Computed values

Calculations on SrNi₂As₂ (strontium nickel arsenide) (I4/mmm, no. 139) with RPBE yield a lowest zone-centre optic mode frequency (negative when imaginary) of -63.09 cm^-1. Calculations on EuCo2Al9 (P6/mmm) (at 5 GPa) with PBE yield a magnetization M of 0.58 μ_B/atom. Calculations on NaAgCl₂ (sodium silver chloride) (P3m1, no. 156) with LDA yield an average electron effective mass of 0.35 m0. Calculations on Ge₃Si₃N₈ (Pm, no. 6) (at 6 gigapascals) with MACE-MPA-0 (machine-learned potential) yield an atomic volume of 11.3 Å^3/atom. With PBE+D3(BJ), we obtain for Na2CdSnO4 (P-6m2) a calculated energy gap of 0.33 eV. With PET-OMat-S (machine-learned potential), we obtain for Cu2CoSiS4 (I-42m) (remark: not the ground state) an atomic volume of 17.8 Å^3/atom. Measurements on Cu2CoSiS4 (I-42m) find a volume of 17.87 Å³/atom (diffraction). With PBEsol, we obtain for a freestanding sheet of RuMnCl₆ (ruthenium manganese chloride) (remark: doubtful) a mean NN distance of 2.332 Å, a thickness t measured between outermost atomic centres of 2.623 Å, a cell length a of 5.978 Å and an average of the 6 shortest interatomic distances from the Mn site of 2.355 Å. Calculations on Ga7AlN8 (P3m1) with PBEsol yield a cell length a of 3.173 Å, a length of lattice vector c of 20.65 Å, a ρ of 5.786 g/cm^3 and a mean NN distance of 1.934 Å. With r2SCAN, we obtain for Cu₃TaAs₂I₂ (Imm2, no. 44) (remark: doubtful: it includes the strain energy of another functional's geometry) a ΔHf of 0.06 eV per atom. Calculations on Ge₂As₂Te₅ (P3̄m1, no. 164) with LDA yield a lowest zone-centre optic mode frequency (negative when imaginary) of -49.74 cm^-1. With PET-OMat-S (machine-learned potential), we obtain for InGaTe2 (I222) (+2% biaxial strain in the (100) plane) an atomic volume of 32.2 Å^3/atom. Calculations on Sn₂GeSi (Pmm2, no. 25) with GFN1-xTB (tight binding) (remark: without LO-TO splitting) yield a highest-frequency Γ mode without LO–TO splitting of 345 cm^-1. With PBE, we obtain for TiCuBi intermetallic (P6₃/mmc, no. 194) a magnetization M of 0.32 μ_B/atom. With LDA, we obtain for WMo₃SeTe₇ (Pm, no. 6) a N(E) within ~0.4 eV of EF of 0.354 states/eV per atom. With BLYP, we obtain for ZrNbFe₂ intermetallic (Amm2, no. 38) a ΔHf of -0.08 eV per atom. Calculations on Ga2O3 (Ia-3) (at 10 GPa) with PET-OMAD-S (machine-learned potential) yield an atomic volume of 9.6 Å^3/atom. Measurements on Ga2O3 (C2/m) at ambient pressure find a volume of 10.44 Å³/atom (273 K, diffraction). Calculations on W7Mo (C2/m) with RPBE yield a ΔHf of 0.00 eV per atom. With LDA, we obtain for ZrN (P63/mmc) (-1% biaxial strain in the (11-20) plane) (remark: without LO-TO splitting) a highest-frequency Γ mode without LO–TO splitting of 681 cm^-1. Calculations on a sheet of Ga4Te2SeS (-1.2% biaxial strain in its plane) with LDA yield a strain energy of 2.998 meV atom⁻¹ and an average in-plane stress σ2D (+ tensile, − compressive) of -1.158 N/m. With PBEsol, we obtain for Hf2RhGa (Pmmm) (on the lattice of Ti2RhGa) a N(E) within ~0.2 eV of EF of 0.697 states/eV per atom and a ⟨vF⟩ of 4.410 10⁵ m/s. Calculations on TaSnTe₄ (tantalum tin telluride) (P6̄m2, no. 187) (sheared by +4.5% between the [112̄0] and [0001] axes) with rev-vdW-DF2 yield a mean NN distance of 2.940 Å, a shortest Ta–neighbor distance in the first coordination shell of 2.807 Å and a longest Ta bond length in the first coordination shell of 2.815 Å. With LDA, we obtain for MoSTe (Cm, no. 8) (uniaxial [001] strain of +3%) a strain energy of 7.977 meV atom⁻¹ and a tension-positive uniaxial stress of 3.943 GPa. Calculations on Pd₂LiBi intermetallic (P4/mmm, no. 123) (ordered P4/mmm structure with 33% unlike-atom pairs) with PBEsol yield an atomic volume of 17.1 Å^3/atom. Calculations on Ta₂RuCo intermetallic (P4/mmm, no. 123) with PBEsol (remark: not the ground state; doubtful) yield a magnetization M of 0.31 μ_B/atom.